First-principles data

crystal, symmetry, system, method, remark, result, experimental value
HfZrPtSe6, "P3m1, No. 156", -, r2SCAN+SOC, doubtful: it includes the strain energy of another functional's geometry, ΔHf -1.19 eV per atom, -
Ti2AgAl3, "Cmmm, No. 65", under biaxial strain of -0.75% in the (010) plane, PET-OMat-S (machine-learned potential), -, elastic strain energy 0.839 meV per atom; average of the two in-plane principal stresses (tension taken as positive) -1.214 GPa, -
CdLaLuSiO6, R3, -, SevenNet-0 (machine-learned potential), -, G_VRH 53.99 GPa; VRH Young's modulus 144.4 GPa; C11 250.2 GPa; C12 132.2 GPa; C13 84.47 GPa; C33 234.6 GPa, -
gray selenium, -, +2% uniaxial strain parallel to [0001], rVV10, -, mean atomic volume 26.7 Å³ per atom, unstrained Se (P3121): volume = 27.26 Å³/atom (diffraction)
Ta2W2Cu, C2/m, -, EAM (force field), -, bulk modulus K 188 GPa, -
dicalcium silicate, "Fddd, No. 70", -, r²SCAN, doubtful, hole effective mass (harmonic mean over directions) 1.661 mₑ, -
Sc3NiCu2, Cmmm, -, PET-OMat-S (machine-learned potential), -, mean atomic volume 16.7 Å³ per atom, -
Cd6Te5Se, "Cm, No. 8", "(010) in-plane biaxial strain of +2.25%, no out-of-plane cell relaxation", PBEsol, -, lowest zone-center optical phonon frequency (negative if imaginary) 28.38 cm⁻¹, -
Sr2GeI6, "R-3m, No. 166", -, rVV10, -, bulk modulus K 16 GPa, -
YAg2Al, "Fm-3m, No. 225", -, BEEF-vdW, -, electronic DOS in a window of about ±0.2 eV centered on the Fermi energy 0.381 states/eV per atom; Fermi velocity averaged over the Fermi surface 6.530 10⁵ m/s; directionally averaged bare plasma frequency 4.677 eV; directionally averaged resistivity–mean free path product 15.67 10⁻¹⁶ Ω m², -
CaScSb, P4/nmm, -, OFR2, -, electronic DOS in a window of about ±0.2 eV centered on the Fermi energy 0.949 states/eV per atom, -
Ti2Pt2NiCuAl2, "P-4m2, No. 115", -2% uniaxial strain parallel to [001], PBEsol, -, calculated bandgap 0.00 eV, -
strontium metaniobate, "C2/m, No. 12", -, MACE-MPA-0 (machine-learned potential), -, G_VRH 39.92 GPa; VRH Young's modulus 103.6 GPa; Poisson's ratio νH in the Hill approximation 0.297; longitudinal sound speed in the polycrystalline material 5.569 km s⁻¹; transverse wave speed cT in a polycrystalline solid 2.991 km s⁻¹; elastic Debye temperature θD 400.7 K, -
Sn5Si7, "Cm, No. 8", -, PBEsol, -, unit-cell parameter a 11.57 angstrom; unit-cell edge length b 4.099 angstrom; cell length c 13.77 angstrom; density 4.029 g/cm^3; average distance from each atom to its closest neighbor 2.460 angstrom; conventional unit-cell parameter β 94.55 °, -
TiRhGe, "P63/mmc, No. 194", -, HSE06, -, lowest zone-center optical phonon frequency (negative if imaginary) 105.9 cm⁻¹, -
ZrMnAu4, C2/m, -, SevenNet-l3i5 (machine-learned potential), -, lowest zone-center optical phonon frequency (negative if imaginary) 57.54 cm⁻¹, -
magnesium metasilicate, "R32, No. 155", -, PBEsol, -, hole effective mass (harmonic mean over directions) 2.696 mₑ; G_VRH 129.1 GPa; VRH Young's modulus 323.0 GPa; C11 378.4 GPa; C12 149.9 GPa, "MgSiO3 (perovskite, Pnma): shear modulus = 184.2 GPa (298 K, Voigt-Reuss-Hill average); MgSiO3 (phase not stated): Young's modulus = 90 GPa (ceramic)"
MnFe2Co, "I4/mmm, No. 139", -, MEAM (force field), -, G_VRH 60.02 GPa; VRH Young's modulus 162.3 GPa; C11 214.5 GPa; C12 166.3 GPa; C13 159.3 GPa; C33 254.6 GPa, -
PdPt5Ag2, "P2/m, No. 10", -, PBEsol, -, electronic DOS in a window of about ±0.4 eV centered on the Fermi energy 1.147 states/eV per atom; G_VRH 64.97 GPa; VRH Young's modulus 178.1 GPa; largest normal-mode wavenumber at the simulation cell's Brillouin-zone center 221.6 cm⁻¹; ΔE_mix vs. R-3m Pt3Ag and R-3m Pd3Ag -13.96 meV per atom; Poisson's ratio νH in the Hill approximation 0.370, -
Cd3HgSb4As4, R3m, +1.5% biaxial strain in the (0001) plane, r2SCAN+D3(BJ)+SOC, -, mean atomic volume 25.2 Å³ per atom, -
Ca6ZrSe2S6, "Fm-3m, No. 225", -, HISS+SOC, -, calculated min. direct gap 3.478 eV; hole effective mass (harmonic mean over directions) 0.621 mₑ; G_VRH 35.61 GPa; VRH Young's modulus 87.08 GPa; C11 112.4 GPa; C12 22.37 GPa, -
NaSnAs, "P3m1, No. 156", -, LDA, -, mean atomic volume 25.9 Å³ per atom, -
Sc3Se, Cmcm, -, PBEsol, -, mean atomic volume 20.5 Å³ per atom, -
MgTiF6, R-3, -, PBEsol, without LO-TO splitting, highest optical phonon frequency at Γ 664 cm⁻¹, -